Calculated properties

At the r2SCAN meta-GGA level, Hf2Ti3Ir (#166) shows a DOS near EF (about ±0.2 eV) of 1.253 states/eV per atom. At the DFT (PBEsol) level, Sr6Ag3AlSn2 (#5) (-1% strain applied along the [001] axis) (remark: without LO-TO splitting) shows a maximum zone-center phonon frequency (no LO-TO splitting) of 224 cm⁻¹. At the PET-OMat-S (machine-learned potential) level, Sc2AgGa3 (#156) shows an isotropic shear modulus μ (Hill approximation) of 49.39 GPa, a Hill-averaged Young's modulus of 122.9 GPa, an elastic stiffness constant C11 of 151.9 GPa, an elastic stiffness constant C12 of 65.17 GPa, an elastic stiffness constant C13 of 42.73 GPa and an elastic stiffness constant C33 of 124.0 GPa. According to DFT-LDA, Sc3CoAl3Ge2 (#189) (biaxially strained by +1% in the (10-10) plane) has a calculated Eg of 0.00 eV. At the r2SCAN meta-GGA level, Sc2Ti2O7 (C2/m) (remark: without LO-TO splitting) shows a maximum zone-center phonon frequency (no LO-TO splitting) of 886 cm⁻¹. According to HSE06 hybrid DFT, YTaO4 (#36) (at the lattice parameters of LaTaO4) has a mean nearest-neighbour (NN) spacing of 2.009 Å and an average Y-site bond length (9 nearest neighbors) of 2.612 Å. At the r2SCAN meta-GGA level, Ta2V2C3 (R3m) (on the lattice of Ta2Nb2C3) shows a calculated Eg of 0.00 eV. At the r2SCAN meta-GGA level, ordered Cd0.25Mg0.5Zn0.25Se0.25Te0.75 (#38) shows an electron effective mass m* of 0.18 m₀. According to DFT-LDA, In2AlAs2Sb (#156) has an average volume per atom of 27.8 Å^3/atom. At the rVV10 level, Si5GeP6 (#8) (remark: doubtful: the gap is so narrow that the bands may be inverted) shows an electron effective mass m* of 0.27 m₀. At the DFT (PBEsol) level, BaMg4Sn2Si (#123) shows a K0 of 46 GPa. According to HSE06 hybrid DFT, CuGaSnTe4 (#82) (remark: without LO-TO splitting) has a maximum zone-center phonon frequency (no LO-TO splitting) of 204 cm⁻¹. At the PET-OMat-S (machine-learned potential) level, PdAuAgIn (#47) shows a lowest q = 0 optical phonon frequency ν_opt (minus sign if imaginary) of 80.53 cm⁻¹. At the r2SCAN meta-GGA level, α-quartz SiO2 shows an average volume per atom of 12.6 Å^3/atom. As measured, SiO2 (P3221) has a volume of 12.58 Å³/atom (diffraction). At the r2SCAN+D3(BJ) level, ZrOHI (#166) shows an average volume per atom of 15.9 Å^3/atom. At the DFT (PBEsol) level, Cs2SeF2Br2Cl2 (#69) shows a mean clamped-ion dielectric constant of 3.374 and a polarization-averaged long-wavelength refractive index of 1.837.